{"formula": "cotunnite-type tin(II) chloride", "sg": "Pnma", "case": "on the r2SCAN+rVV10 structure", "xc": "HLE17", "calculated E_g [eV]": 4.01, "measured": "band gap = 3.9 eV"}
{"formula": "caesium bismuth bromide perovskite", "xc": "vdW-DF-cx", "calculated E_g [eV]": 2.41, "measured": "optical gap = 2.62 eV (powder, absorption edge)"}
{"formula": "Cu₂Rb₂S₄Ti", "sg": "P4₂/mcm", "case": "on the r2SCAN structure", "xc": "CAM-B3LYP", "calculated E_g [eV]": 5.36, "measured": "optical gap = 2.19 eV (at an unstated temperature, from optical measurements)"}
{"formula": "GaNb4S8", "sg": "F-43m", "xc": "r2SCAN0", "calculated E_g [eV]": 1.08, "measured": "band gap = 0.13 eV (cubic lacunar spinel, single crystal, 300 K, infrared reflectivity)"}
{"formula": "cadmium monoantimonide (CdSb)", "sg": "Pbca", "case": "on the r2SCAN+rVV10 structure", "xc": "QSGW with the vertex", "calculated E_g [eV]": 0.45, "measured": "band gap = 0.45 eV (300 K, quoted from Ermanis and Miller)"}
{"formula": "orthorhombic zinc silicon nitride", "sg": "Pna2₁", "xc": "revPBE+D3", "calculated E_g [eV]": 3.47}
{"formula": "Sr2SnSe5", "sg": "P21212", "case": "on the r2SCAN+rVV10 structure", "xc": "r2SCANh", "calculated E_g [eV]": 1.82}
{"formula": "B6O", "sg": "R-3m", "xc": "BEEF-vdW", "calculated E_g [eV]": 1.95}
{"formula": "CdCl2-type cobalt dichloride", "xc": "r2SCAN0", "calculated E_g [eV]": 5.80, "measured": "optical gap = 3.35 eV (single crystal, charge-transfer absorption edge)"}
{"formula": "Ag2CrO4", "sg": "Pnma", "xc": "vdW-DF-cx", "calculated E_g [eV]": 1.18, "measured": "band gap = 1.75 eV (powder)"}
{"formula": "Cs2ZnGe3S8", "sg": "P21/c", "xc": "PBE0", "remark": "it relaxed far from the starting structure", "calculated E_g [eV]": 4.14, "measured": "Cs2ZnGe3S8 (phase not stated): band gap = 3.32 eV"}
{"formula": "stannite CZGSe", "sg": "I-42m", "case": "on the r2SCAN structure", "xc": "r2SCAN with spin-orbit coupling", "calculated E_g [eV]": 0.00, "measured": "Cu2ZnGeSe4 (tetragonal): band gap = 1.63 eV"}
{"formula": "cesium tetrachlorocuprate(II) (Cs₂CuCl₄)", "sg": "Pnma", "xc": "r2SCAN+D3", "calculated E_g [eV]": 0.73}
{"formula": "NaFeO2", "sg": "Pna21", "xc": "HSEsol", "calculated E_g [eV]": 4.56}
{"formula": "M-type hexaferrite barium ferrite", "case": "on the r2SCAN+U structure", "xc": "LC-ωPBE", "calculated E_g [eV]": 7.95}
{"formula": "Ba₃Bi₂O₉Te", "sg": "P-3c1", "xc": "PBE0", "calculated E_g [eV]": 3.82}
{"formula": "Ba₃Gd₂P₄S₁₆", "sg": "Pbcn", "xc": "r2SCAN+D4", "calculated E_g [eV]": 2.60}
{"formula": "zincblende gallium(III) antimonide", "sg": "F-43m", "case": "on the r2SCAN+rVV10 structure", "xc": "HSE", "calculated E_g [eV]": 0.87, "measured": "band gap = 0.67 eV (298 K)"}
{"formula": "Cs₂Hg₃I₈", "sg": "Cm", "case": "on the r2SCAN+rVV10 structure", "xc": "DD-RSH-CAM with spin-orbit coupling", "calculated E_g [eV]": 3.33}
{"formula": "iridarsenite (iridium diarsenide)", "sg": "P2₁/c", "xc": "HSE", "calculated E_g [eV]": 1.40, "measured": "optical gap = 1.0 eV (298 K, approximate)"}
{"formula": "K2CuNbS4", "sg": "Fddd", "case": "on the r2SCAN+rVV10 structure", "xc": "r2SCANh", "calculated E_g [eV]": 2.88}
{"formula": "chalcopyrite copper aluminum sulfide", "xc": "BLYP", "calculated E_g [eV]": 1.49, "measured": "band gap = 3.49 eV (chalcopyrite)"}
{"formula": "La2O2Te", "sg": "I4/mmm", "case": "on the r2SCAN structure", "xc": "QSGW with the vertex", "calculated E_g [eV]": 3.28}
{"formula": "VOCl", "sg": "Pmmn", "xc": "r2SCAN0", "calculated E_g [eV]": 4.37, "measured": "band gap = 2.1 eV"}
{"formula": "perovskite sodium trifluoromanganate", "xc": "RPBE", "calculated E_g [eV]": 2.64}
{"formula": "chalcopyrite magnesium silicon diphosphide", "sg": "I-42d", "case": "on the r2SCAN structure", "xc": "LAK", "calculated E_g [eV]": 2.01, "measured": "band gap = 2.34 eV (chalcopyrite, UV-vis-NIR transmittance)"}
{"formula": "Sb2O5", "sg": "C2/c", "xc": "RPBE", "calculated E_g [eV]": 0.48, "measured": "Sb2O5 (phase not stated): band gap = 3.0 eV (anodic passive film on the metal)"}
{"formula": "otavite (cadmium(II) carbonate)", "xc": "HSE", "calculated E_g [eV]": 4.67}
{"formula": "chalcopyrite copper aluminium diselenide", "case": "on the r2SCAN structure", "xc": "HSE06 with spin-orbit coupling", "calculated E_g [eV]": 2.24, "measured": "band gap = 2.65 eV (chalcopyrite, 110 K)"}
{"formula": "ClO₃PbV", "sg": "Pnma", "case": "on the r2SCAN+rVV10 structure", "xc": "HLE17", "calculated E_g [eV]": 2.01, "measured": "band gap = 2.25 eV (powder, diffuse reflectance)"}
{"formula": "defect chalcopyrite zinc selenogallate", "xc": "HSE", "calculated E_g [eV]": 2.49, "measured": "band gap = 2.2 eV (defect chalcopyrite, 298 K, approximate)"}
{"formula": "tellurium-I", "xc": "r2SCAN0", "calculated E_g [eV]": 2.01, "measured": "band gap = 0.34 eV (300 K)"}